Simulation summary

Calculations on Ru2Al3 (I4/mmm) with LDA (VWN) yield a calculated band gap of 0.00 eV.

With hybrid DFT (HSE06), we obtain for ordered Ba0.5Sr0.5Zr0.5Ti0.5O3 (F-43m) a calculated band gap of 3.88 eV.

With DFT (LDA), we obtain for ordered GaP0.6As0.4(11-20) surface (R3m) (3.9 Å thin film) a calculated band gap of 1.63 eV. Experimentally, bulk GaP0.6As0.4 (alloy, F-43m) has a band gap of 2.1 eV (300 K).

Calculations on alpha-quartz SiO2(10-10) surface (11.6 Å thin film) with HSE06@PBE yield a calculated band gap of 4.30 eV. Experimentally, bulk SiO2 (quartz, P3121) has a band gap of 9.0 eV (approximate).

Calculations on the (010) surface of SiGe2N4 (P21/m) (7.6 Å film) with PBE0@PBE yield a calculated band gap of 2.93 eV.

Calculations on an atomically thin sheet of HfSnS2Se2 (Pm) (number of layers: 2) with HSEsol (remark: doubtful: so small a gap may close between the k-points) yield a calculated band gap of 0.04 eV.

With hybrid DFT (HSE06), we obtain for Sr2CoMnO5 (P4/mmm) a calculated band gap of 0.00 eV.

Calculations on Ag3NbS4 (P-43m) with HSE06@PBE yield a calculated band gap of 2.84 eV.

With DFT-PBE, we obtain for Pb2SnSSe2(11-20) surface (P3m1) (8.6 Å thin film) a calculated band gap of 1.01 eV.

With DFT-PBE, we obtain for MnCoSn2O6 (R3) (remark: not the ground state) a calculated band gap of 0.00 eV.

With HSE06@PBE, we obtain for diamond cubic Si(001) surface (9.5-Å-thick slab passivated with hydrogen) a calculated band gap of 1.96 eV. Measurements on bulk Si (cubic, Fd-3m) find a band gap of 1.12 eV (298 K).

With DFT-PBEsol, we obtain for the (11-20) surface of hcp Y (P63/mmc) (7.2 Å film) a calculated band gap of 0.00 eV. In experiments on bulk Y (α, P63/mmc), the band gap is 0 eV (a metal, no gap).

With PBE+D3(BJ), we obtain for the (10-10) surface of In6P3SbAs2 (P31m) (12.8 Å film) a calculated band gap of 1.02 eV.

Calculations on the (110) surface of LiNi2Sn (Fm-3m) (4.2 Å film) with DFT (r2SCAN) yield a calculated band gap of 0.00 eV.

With HSE06@PBE, we obtain for MgZnGe2O6 (R3) a calculated band gap of 4.87 eV.

With hybrid DFT (HSE06), we obtain for ordered MgS0.5Te0.25Se0.25 (Pm) a calculated band gap of 2.68 eV.